Computed values

Compound, Space group, Case, Functional, Remark, Highest optical phonon frequency at Γ [cm-1], lab value
rock-salt CdS, Fm-3m, +0.5% biaxial strain in the (110) plane, rVV10, without LO-TO splitting, 124, "CdS (F-43m): highest zone-centre phonon 246 cm⁻¹ (film, 4.1 nm, 100 K, in situ resonant Raman)"
tetragonal HfZr2Cu, "P4/mmm, #123", -0.8% biaxial strain in the (001) plane, PET-OMat-S (machine-learned potential), without LO-TO splitting, 177, -
rhombohedral Sb2Te3, -, +1.6% uniaxial strain along [1-100], LDA, without LO-TO splitting, 164, "unstrained Sb2Te3 (rhombohedral, R-3m): highest zone-centre phonon 165 cm⁻¹ (Raman spectroscopy)"
SiGe, P3m1, +1.5% biaxial strain in the (0001) plane, PBEsol, without LO-TO splitting, 404, "Si0.5Ge0.5 (diamond-type random alloy, Fd-3m): highest zone-centre phonon 490 cm⁻¹ (film, 300 K, Raman scattering)"
tetragonal Y4Au3Li, "P4/mmm, #123", "+2.4% biaxial strain in the (001) plane, other dimensions held", PBEsol, without LO-TO splitting, 303, -
rhombohedral LiSiNO, "R3m, #160", -, PBEsol, without LO-TO splitting, 1020, -
Ba2ZnH6, P-3m1, -1.2% biaxial strain in the (0001) plane, r²SCAN, without LO-TO splitting, 1244, -
K3In2Br5, I4/mmm, +1.12% shear strain between [110] and [001], PBEsol, without LO-TO splitting, 135, -
orthorhombic VRh2Pt, "Ama2, #40", -, PET-OMat-S (machine-learned potential), without LO-TO splitting, 241, -
LaYSn2, P4/mmm, -, PBEsol, without LO-TO splitting, 148, -
tetragonal ordered CaS0.5Se0.5, "P4/mmm, #123", -, PBEsol, without LO-TO splitting, 224, -
cubic FeRhCoSi, "F-43m, #216", -2% uniaxial strain along [001], HSE06, without LO-TO splitting, 297, -
rhombohedral CoPdGe4, "R-3m, #166", -, PET-OMat-S (machine-learned potential), doubtful: it relaxed to a cell whose proportions differ from the given one's by over 8%; without LO-TO splitting, 229, -
cubic Sr6AlFeO2, "Fm-3m, #225", -0.5% uniaxial strain along [111], MACE-MPA-0 (machine-learned potential), without LO-TO splitting, 255, -
tetragonal ZrOTe, "P4/nmm, #129", -, PBEsol, without LO-TO splitting, 541, -
tetragonal AuInAg2, "P4mm, #99", -, PBEsol, without LO-TO splitting, 157, -